MgAl2GeN4 [Pmn21, orthorhombic], temperature: 300 by Boltzmann equation in r2SCAN -> mean lattice thermal conductivity at 300 K by the Boltzmann equation in r2SCAN 88.58 W/(m K), lattice thermal conductivity in its worst direction at 300 K by the Boltzmann equation in r2SCAN 83.59 W/(m K), ratio of the best direction's lattice thermal conductivity to the worst's at 300 K by the Boltzmann equation in r2SCAN 1.10, mean width of the phonons, as a share of their frequency, in r2SCAN at 300 K 0.3 %, share of the lattice thermal conductivity that is tunnelling between modes at 300 K by the Boltzmann equation in r2SCAN 0.00 %
Zn2GeTe4 [I-4], temperature: 300 by Boltzmann equation in r2SCAN -> mean lattice thermal conductivity at 300 K by the Boltzmann equation in r2SCAN 4.95 W/(m K), lattice thermal conductivity in r2SCAN at 300 K in the worst direction 3.92 W/(m K), ratio of the lattice thermal conductivity in r2SCAN at 300 K in the best direction to that in the worst 1.39, mean width of the phonons, as a share of their frequency, in r2SCAN at 300 K 1.0 %, share of the lattice thermal conductivity that is tunnelling between modes at 300 K by the Boltzmann equation in r2SCAN 0.95 %
Cu2CdSiTe2Se2 [C2, monoclinic], temperature: 300 by Boltzmann equation in r2SCAN -> mean lattice thermal conductivity at 300 K by the Boltzmann equation in r2SCAN 3.44 W/(m K), lattice thermal conductivity in its worst direction at 300 K by the Boltzmann equation in r2SCAN 3.14 W/(m K), ratio of the best direction's lattice thermal conductivity to the worst's at 300 K by the Boltzmann equation in r2SCAN 1.16, mean width of the phonons, as a share of their frequency, at 300 K by the Boltzmann equation in r2SCAN 2.48 %, share of the lattice thermal conductivity that is tunnelling between modes at 300 K by the Boltzmann equation in r2SCAN 2.45 %
B3 magnesium telluride, temperature: 300 by Boltzmann equation in r2SCAN -> mean lattice thermal conductivity at 300 K by the Boltzmann equation in r2SCAN 18.16 W/(m K), lattice thermal conductivity in r2SCAN at 300 K in the worst direction 18.16 W/(m K), ratio of the best direction's lattice thermal conductivity to the worst's at 300 K by the Boltzmann equation in r2SCAN 1.00, mean width of the phonons, as a share of their frequency, at 300 K by the Boltzmann equation in r2SCAN 0.79 %, share of the lattice thermal conductivity that is tunnelling between modes at 300 K by the Boltzmann equation in r2SCAN 0.64 %
Sc2Se2S [C2/m, monoclinic] by Boltzmann equation in r2SCAN -> mean lattice thermal conductivity at 300 K by the Boltzmann equation in r2SCAN 4.26 W/(m K), lattice thermal conductivity in its worst direction at 300 K by the Boltzmann equation in r2SCAN 3.89 W/(m K), ratio of the best direction's lattice thermal conductivity to the worst's at 300 K by the Boltzmann equation in r2SCAN 1.16, mean width of the phonons, as a share of their frequency, at 300 K by the Boltzmann equation in r2SCAN 1.54 %, share of the lattice thermal conductivity that is tunnelling between modes at 300 K by the Boltzmann equation in r2SCAN 4.99 %
CdAlSbTe [R3m, rhombohedral], temperature: 300, grain: 2 by Boltzmann equation in r2SCAN -> mean lattice thermal conductivity at 300 K by the Boltzmann equation in r2SCAN 8.91 W/(m K), lattice thermal conductivity in its worst direction at 300 K by the Boltzmann equation in r2SCAN 7.06 W/(m K), ratio of the best direction's lattice thermal conductivity to the worst's at 300 K by the Boltzmann equation in r2SCAN 1.39, mean width of the phonons, as a share of their frequency, at 300 K by the Boltzmann equation in r2SCAN 0.86 %, share of the lattice thermal conductivity that is tunnelling between modes at 300 K by the Boltzmann equation in r2SCAN 0.49 %, mean lattice thermal conductivity in grains of 2 nm at 300 K by the Boltzmann equation in r2SCAN 0.533 W/(m K)
CuCd2GaTe4 (copper cadmium gallium telluride) [I-4, tetragonal], temperature: 300, grain: 20 by Boltzmann equation in r2SCAN -> mean lattice thermal conductivity at 300 K by the Boltzmann equation in r2SCAN 4.82 W/(m K), lattice thermal conductivity in its worst direction at 300 K by the Boltzmann equation in r2SCAN 4.53 W/(m K), ratio of the best direction's lattice thermal conductivity to the worst's at 300 K by the Boltzmann equation in r2SCAN 1.09, mean width of the phonons, as a share of their frequency, at 300 K by the Boltzmann equation in r2SCAN 1.69 %, share of the lattice thermal conductivity that is tunnelling between modes at 300 K by the Boltzmann equation in r2SCAN 1.95 %, mean lattice thermal conductivity in r2SCAN at 300 K in grains of 20 nm 1.2 W/(m K)
CdBe4Te5 [I-4], temperature: 300 by Boltzmann equation in r2SCAN+rVV10 -> mean lattice thermal conductivity at 300 K by the Boltzmann equation in r2SCAN 11.72 W/(m K), lattice thermal conductivity in its worst direction at 300 K by the Boltzmann equation in r2SCAN 11.26 W/(m K), ratio of the best direction's lattice thermal conductivity to the worst's at 300 K by the Boltzmann equation in r2SCAN 1.06, mean width of the phonons, as a share of their frequency, at 300 K by the Boltzmann equation in r2SCAN 0.57 %, share of the lattice thermal conductivity that is tunnelling between modes at 300 K by the Boltzmann equation in r2SCAN 0.70 %
Zn2SiSe4 [I-4, tetragonal], temperature: 300 by Boltzmann equation in r2SCAN+rVV10 -> mean lattice thermal conductivity at 300 K by the Boltzmann equation in r2SCAN 7.41 W/(m K), lattice thermal conductivity in its worst direction at 300 K by the Boltzmann equation in r2SCAN 6.31 W/(m K), ratio of the best direction's lattice thermal conductivity to the worst's at 300 K by the Boltzmann equation in r2SCAN 1.26, mean width of the phonons, as a share of their frequency, at 300 K by the Boltzmann equation in r2SCAN 0.80 %, share of the lattice thermal conductivity that is tunnelling between modes at 300 K by the Boltzmann equation in r2SCAN 1.00 %
Lu2UO6 (lutetium uranium oxide) [P321, trigonal], temperature: 300 by Boltzmann equation in r2SCAN -> mean lattice thermal conductivity at 300 K by the Boltzmann equation in r2SCAN 4.01 W/(m K), lattice thermal conductivity in its worst direction at 300 K by the Boltzmann equation in r2SCAN 3.85 W/(m K), ratio of the best direction's lattice thermal conductivity to the worst's at 300 K by the Boltzmann equation in r2SCAN 1.12, mean width of the phonons, as a share of their frequency, at 300 K by the Boltzmann equation in r2SCAN 1.75 %, share of the lattice thermal conductivity that is tunnelling between modes at 300 K by the Boltzmann equation in r2SCAN 9.44 %
CdSb-type zinc monoarsenide, temperature: 300, grain: 1 by Boltzmann equation in r2SCAN -> mean lattice thermal conductivity at 300 K by the Boltzmann equation in r2SCAN 3.29 W/(m K), lattice thermal conductivity in its worst direction at 300 K by the Boltzmann equation in r2SCAN 2.85 W/(m K), ratio of the best direction's lattice thermal conductivity to the worst's at 300 K by the Boltzmann equation in r2SCAN 1.24, mean width of the phonons, as a share of their frequency, at 300 K by the Boltzmann equation in r2SCAN 3.91 %, share of the lattice thermal conductivity that is tunnelling between modes at 300 K by the Boltzmann equation in r2SCAN 6.25 %, mean lattice thermal conductivity in grains of 1 nm at 300 K by the Boltzmann equation in r2SCAN 0.428 W/(m K) [lab value: thermal conductivity 2 W/(m K) (295 K, total conductivity measured at 2-400 K)]
InGeTe [R-3m], temperature: 300, grain: 1 by Boltzmann equation in r2SCAN+rVV10 (remark: without scattering by electrons) -> mean lattice thermal conductivity at 300 K by the Boltzmann equation in r2SCAN 9.52 W/(m K), ratio of the best direction's lattice thermal conductivity to the worst's at 300 K by the Boltzmann equation in r2SCAN 7.87, mean lattice thermal conductivity in grains of 1 nm at 300 K by the Boltzmann equation in r2SCAN 0.335 W/(m K)